Simulation summary

VTiN2 (R-3m)
functional: DFT-r2SCAN
crystal density: 5.68 g/cc
E_compound − E_competing phases: 27 meV atom⁻¹
atomization energy per atom: 6.35 eV/atom
electronic DOS g(EF): 0.12 per eV per atom

(130)-oriented V2NbC surface (Cmcm)
functional: DFT-r2SCAN
surface energy γ: 3.02 J/m2

Ba2C2O6 (C2/m)
functional: DFT-r2SCAN
average volume per atom: 16.3 Å³/atom
measured: Ba2C2O6 (Pnma): volume 15.22 Å³/atom (diffraction)

TiMgO2 (P6_3/mmc)
functional: r²SCAN+U
average volume per atom: 9.4 Å³/atom